Rh2CaO4 (space group Pnma, #62) was studied in r2SCAN, where its E_form equals -1.66 eV atom⁻¹.
FeBeSiO4 (space group R-3, #148) was studied in r²SCAN+U, where its E_form equals -2.62 eV atom⁻¹.
NiRhBe6 (space group Fm-3m) was studied in r2SCAN, where its E_form equals -0.32 eV atom⁻¹.
AgC4N3 (space group Ima2) was studied in r²SCAN+rVV10, where its E_form equals 0.51 eV atom⁻¹.
Within r²SCAN+rVV10, Ta7Cu3O19 (space group P63/m, #176) is found to have an E_form of -2.71 eV atom⁻¹.
Within r2SCAN, Mg2LaLi (space group P42/mmc, #131) is found to have an E_form of -0.08 eV atom⁻¹.
Within r2SCAN, Al2IrRu2CoTi2 (space group R3m, #160) is found to have an E_form of -0.91 eV atom⁻¹.
CsCl-type MgLa was studied in r2SCAN, where its E_form equals -0.12 eV atom⁻¹. Experiment gives it a formation enthalpy of -17.991 kJ/mol (298 K).
TaPtAl (space group F-43m) was studied in HSE06, where its E_form equals -0.83 eV atom⁻¹.
ReBe3 (space group Pm-3m) was studied in r2SCAN, where its E_form equals -0.17 eV atom⁻¹.
Nb6AgS8 (space group P-6, #174) was studied in PBEsol, where its E_form equals -1.07 eV atom⁻¹.
Within r²SCAN+rVV10, AlIn18Zn5O5N19 (space group Pm, #6) is found to have an E_form of -0.50 eV atom⁻¹.
Within r2SCAN, Na8LiC3N15 (space group P4/mmm, #123) is found to have an E_form of -0.36 eV atom⁻¹.
BiHf (space group P4/nmm, #129) was studied in r2SCAN, where its E_form equals -0.24 eV atom⁻¹.
CdMgSb2 (space group P212121, #19) was studied in r²SCAN+rVV10, where its E_form equals -0.22 eV atom⁻¹.
Tb3Ge2ReO12 (space group I41/a, #88) (without spin polarization) was studied in r2SCAN, where its E_form equals -2.73 eV atom⁻¹.
Mg13Cr3S16 (space group Im-3) was studied in r2SCAN, where its E_form equals -1.52 eV atom⁻¹.
Ni8Co (space group I4/mmm, #139) was studied in r2SCAN, where its E_form equals -0.01 eV atom⁻¹.
Within HSE06+D3, indium phosphide is found to have an E_form of -0.29 eV atom⁻¹. When it is measured, the formation enthalpy is -75 kJ/mol (298 K, thermochemical tables).
Within r²SCAN+rVV10, NaCuAl2Te4 (space group Pc) is found to have an E_form of -0.55 eV atom⁻¹.
Within r²SCAN+rVV10, Ga3Ir2Ru2Hf (space group R3m, #160) is found to have an E_form of -0.66 eV atom⁻¹.
Au3AsS3 (space group P-3m1, #164) was studied in r²SCAN+rVV10, where its E_form equals -0.06 eV atom⁻¹.
Within r²SCAN+U, nickel tungstate (space group P-1, #2) is found to have an E_form of -1.89 eV atom⁻¹. As measured, NiWO4 (P2/c) has a formation enthalpy of -1128.4 kJ/mol (298 K).
Within r²SCAN+rVV10, Tl3AsS4 (space group I-43m, #217) is found to have an E_form of -0.33 eV atom⁻¹.